Computed values

Ni2GeSi [#31], +1% (010) biaxial strain
functional: DFT (PBE)
maximum first-shell Ge–neighbour separation r_max: 2.791 angstrom
strain along the (010) plane normal: -0.900 %

TaSi4C3Ge2 [R3m]
functional: optB88-vdW
enthalpy of formation: 0.11 eV atom⁻¹

Mn2SeTe [P2/m]
functional: hybrid DFT (HSE06)
magnetic moment: 0.00 μ_B/atom

WTaC2 [#12]
functional: DFT (r2SCAN)
a: 10.37 angstrom
b lattice parameter: 3.119 angstrom
c-axis length: 8.841 angstrom
density: 14.92 g cm⁻³
avg. NN distance rNN: 2.167 angstrom
∠(a, c) of the conventional cell: 114.8 degrees

TlBiTe2 [R-3m]
functional: SevenNet-l3i5 (machine-learned potential)
minimum optical phonon frequency ω_min at the Γ point (imaginary modes negative): 33.90 1/cm

SnGeS2 [#31]
functional: PBEsol0
calculated Eg^dir: 2.424 eV

vacancy-ordered double perovskite potassium hexachlorotitanate(IV)
functional: DFT (PBEsol)
V/N: 25.5 A^3/atom
expt.: volume = 26.08 Å³/atom (diffraction)

Zn7S2Se5 [#160], +2.25% strain along the [0001] axis, no transverse cell relaxation
functional: DFT (LDA)
calculated E_gap: 1.09 eV

InFe2GaO6 [P-3m1], -0.75% biaxial strain in the (10-10) plane
functional: DFT (PBE)
c-axis length: 12.11 angstrom
density: 5.920 g cm⁻³
avg. NN distance rNN: 1.963 angstrom
shortest Ga nearest-neighbour distance: 2.083 angstrom
maximum first-shell Ga–neighbour separation r_max: 2.108 angstrom
strain along the (10-10) plane normal: -2.201 %

SrBaNb2O6 [Fm-3m]
functional: MACE-MPA-0 (machine-learned potential)
K0: 163 GPa

V2SbPSe6, sheet
functional: DFT (PBE)
avg. NN distance rNN: 2.426 angstrom
out-of-plane distance between the outermost atoms: 3.493 angstrom
a: 6.554 angstrom
⟨d⟩ from the V site to its 6 NNs: 2.590 angstrom

wurtzite GaP [P63mc]
functional: DFT (r2SCAN)
V/N: 20.6 A^3/atom
expt.: GaP (F-43m): volume = 20.24 Å³/atom (diffraction)